GGA-PBE gives a neutral Cd vacancy (next to 1 Se and 3 Te) in Cd8SSeTe6 (Pmm2) (32-atom simulation cell, with respect to the elemental phases) an E_form of 2.72 eV.

WC predicts that a neutral B vacancy (site 6 of 6) in B2NP (Cm) (24-atom simulation cell, with respect to the elemental phases) (remark: doubtful: it includes the strain energy of another functional's geometry) has an E_form of 2.70 eV.

GGA-PBE gives Co3Re (Imm2) an E_f of 0.07 eV atom⁻¹.

GGA-PBE gives an ordered Sc0.5Al0.5N(110) slab (P4/mmm) (4.3 Å thin film) a valence band maximum below the vacuum level of 3.54 eV.

r2SCAN meta-GGA predicts that a SiO2(110) slab (C2221) (4.4 Å thin film) has a surface formation energy of 0.67 J/m². In experiments on SiO2 (phase not stated), the mean surface energy is 0.287 J/m².

GGA-PBEsol gives a MoSi2-type Hf2Cu(001) slab (I4/mmm) (5.6 Å thin film) a vacuum work function of 3.90 eV.

PBE+D3(BJ) predicts that a Ge(111) slab (13.1 Å thick hydrogen-passivated film) has a valence band maximum below the vacuum level of 4.42 eV.

GGA-PBEsol gives Zn-site Al in ordered Zn0.25Cd0.75O (P-43m) (on 1 of 4 sublattice sites) a theoretical highest occupied to lowest unoccupied eigenvalue gap of 0.000 eV.

GGA-PBEsol predicts that ordered Ta0.5Nb0.5 (Pm-3m) has an elastic tensor component C44 of 49.52 GPa, a ν (Hill average) of 0.375, a longitudinal wave speed cL in a polycrystal of 4.535 km/s, a shear sound speed (polycrystalline) of 2.030 km/s and a θD^el of 262.2 K. In the lab, Ta0.5Nb0.5 (alloy, Im-3m) shows a Debye temperature of 239 K (calorimetric, T³ term of normal-state heat capacity).

DFT-LDA predicts that Te-site As (next to 3 Ga) in Ge2SbGaTe5 (P3m1) (20% As-doped) has a N(E) within ~0.4 eV of EF of 0.376 states/eV per atom.

GGA-PBE predicts that a face-centered cubic Ti(110) slab (5.7 Å thin film) (remark: doubtful: it includes the strain energy of another functional's geometry) has a surface formation energy of 1.90 J/m². When Ti (phase not stated) is measured, the mean surface energy is 1.7 J/m² (high temperature, printed temperature unit doubtful).

HSE06 hybrid DFT gives a neutral As vacancy (site 4 of 5) in Al6PAs5 (P3m1) (supercell size: 48 atoms) a theoretical largest energy gap near the Fermi level of 0.512 eV and a theoretical highest occupied to lowest unoccupied eigenvalue gap of 0.000 eV.

GGA-PBEsol predicts that a ZrPt(001) slab (Cmcm) (6.4 Å thin film) has a nearest-neighbor distance averaged over all atoms of 2.683 angstrom, a film thickness measured between the outermost atomic centers of 4.100 angstrom and a closest atom–atom distance of 2.667 angstrom.

r2SCAN+D3(BJ) gives WSeTe (Pm) a unit cell dimension a of 5.900 angstrom, a unit-cell edge length b of 3.416 angstrom, a c-axis lattice parameter of 13.81 angstrom, a ρ_calc of 9.318 g/cm^3, a nearest-neighbor distance averaged over all atoms of 2.592 angstrom and a lattice parameter β (conventional cell) of 91.75 deg.

GGA-PBE predicts that the (001) surface of Ta2NbC3 (Immm) (14.1 Å film) has a theoretical band gap of 0.00 eV.

GGA-PBE predicts that a Co4Cu(001) slab (Immm) (12.2 Å thin film) has a vacuum work function of 4.01 eV.

GGA-PBEsol gives a NiAl3(010) slab (C2/m) (6.9 Å thin film) a vacuum work function of 4.22 eV.

PBE+D3(BJ) gives Sb on a lattice site in trigonal Te (on 1 of 27 sublattice sites) (remark: doubtful: the k-mesh, or the interpolation on it, may be too coarse) a unit cell dimension a of 4.346 angstrom, a c-axis lattice parameter of 6.017 angstrom, a mean dopant-site bond length (CN = 2) of 2.938 angstrom and a per-atom volume change ΔV/V0 of -0.107 %.

mBJ gives Cd substituting for Al in wurtzite AlN (P63mc) (1 in 18) a theoretical largest energy gap near the Fermi level of 4.018 eV and a theoretical highest occupied to lowest unoccupied eigenvalue gap of 0.000 eV. Experimentally, undoped AlN (wurtzite, P63mc) has a band gap of 6.2 eV (300 K, direct).

SevenNet-0+D3(BJ) (machine-learned potential) gives Sc3AlO6 (R3) an E_f of -3.50 eV atom⁻¹.

GGA-PBE predicts that Al-site Sn (site 2 of 3) in TiNbAl6 (Cmmm) (4.17% Sn-doped) has a N(E) within ~0.4 eV of EF of 0.302 states/eV per atom.

GGA-PBEsol predicts that a PdNi4(100) slab (C2/m) (3.6 Å thin film) has a vacuum work function of 4.94 eV.

GGA-PBEsol gives the (10-10) surface of silver subfluoride (Ag2F) (P-3m1) (10.2 Å film) a vacuum work function of 5.09 eV.

GGA-PBE gives TiTaCN (R3m) a N(E) within ~0.4 eV of EF of 0.330 states/eV per atom.